TM gives KIrTe₂ (P3̄m1) a calculated lowest direct band-gap energy E_dir of 1.177 eV.
DFT-r2SCAN predicts that AlB₂N₂P (I4̄m2) (uniaxial strain ∥ [110]: +1.5%) has an elastic strain energy of 2.047 meV atom⁻¹ and a uniaxial normal stress (compression negative) of 4.910 GPa.
DFT-PBEsol predicts that ordered Cu₂Sn₀.₅Ge₀.₅S₃ (Cm) has a transverse wave speed c_T in a polycrystalline solid of 2.593 km/s and a θ_D^el of 325.9 K.
DD-PBE0 predicts that tetragonal zircon BiVO₄ has a calculated lowest direct band-gap energy E_dir of 3.976 eV.
DFT-r2SCAN predicts that Ba₂TlNbO₆ (I4/m) (remark: doubtful) has a hole eff. mass (directional harmonic avg.) of 0.753 mₑ.
DFT-PBEsol gives Nb₂Ag (I4/mcm) (remark: without LO-TO splitting) a top zone-centre optical mode of 294 cm-1.
DFT-r2SCAN predicts that ordered MgCd₁.₅Zn₀.₅Sc (P4̄m2) has a room-temperature resistivity of 12 μΩ-cm.
DFT (LDA) gives Y₂ZnAl (Amm2) a density of states within about 0.2 eV of the Fermi energy of 1.125 states/eV per atom and a mean carrier speed at the Fermi energy of 2.380 10⁵ m/s.
HISS gives Ti₆Zn₂C (P4/mmm) a density of states within about 0.2 eV of the Fermi energy of 0.464 states/eV per atom.
PET-MAD-S 1.6 (machine-learned potential) gives BaMoN₂ (P4/nmm) a softest optical mode frequency at q = 0 (negative if unstable) of -168.9 cm-1.
rMS-RPBEl gives RuPt₂Zn (P4/mmm) a formation energy per atom of -0.1 eV/atom.
rMGGAC gives Cs2Rb2TeHI (Imm2) an effective mass of electrons of 0.60 mₑ.
DFT-r2SCAN predicts that CdMgZnSSe2 (Cc) has an effective mass of electrons of 0.17 mₑ.
DFT-r2SCAN gives MoW3 (Immm) (-2% biaxial strain in the (010) plane) a cell length a of 3.100 Å, a unit-cell parameter b of 4.547 Å, a c of 8.774 Å, a ρ of 17.39 g/cm3, an avg. NN distance r_NN of 2.685 Å and a minimum first-shell distance around Mo of 2.683 Å.
DFT-r2SCAN gives MgNi2Al (P4/mmm) (on the lattice of MgPt2Al) an avg. NN distance r_NN of 2.620 Å and an average of the 13 shortest interatomic distances from the Ni site of 2.796 Å.
When Au (P63/mmc) is measured, the volume is 17.77 Å³/atom (diffraction). optB86b-vdW gives 2H-Au a mean atomic volume of 18 Å3/atom.
DFT-PBEsol gives B₃N₂P (I4̄m2) (uniaxial strain ∥ [110]: -1.6%) a mean atomic volume of 8 Å3/atom.
DFT-PBEsol gives Li₂CdSnS₄ (I4̄2m) a softest optical mode frequency at q = 0 (negative if unstable) of 69.88 cm-1, a mean high-frequency relative permittivity of 5.298 and a n_avg (long-wavelength limit, mean over directions) of 2.302.
DFT-HSE06 predicts that GaAsO₄ (C222₁) (fixed GaPO₄ cell) has a calculated band-gap energy of 5.5 eV.
DFT-r2SCAN predicts that KBSiS4 (I-4) has an effective mass of electrons of 0.81 mₑ.
Experimentally, Pd2Si (P-62m) has a volume of 13.94 Å³/atom (diffraction). BEEF-vdW predicts that Pd₂Si (P6̄2m) has a mean atomic volume of 15 Å3/atom.
r2SCAN0 gives stannite Cu₂ZnSnS₄ a calculated band-gap energy of 2.0 eV.
GAM predicts that ordered BeCd₀.₅Zn₀.₅O₂ (P3m1) has a softest optical mode frequency at q = 0 (negative if unstable) of 49.14 cm-1.
DFT-HSE06 predicts that Rb2CsKAg4S4 (C2/m) (-1% biaxial strain in the (100) plane) has a softest optical mode frequency at q = 0 (negative if unstable) of 43.50 cm-1.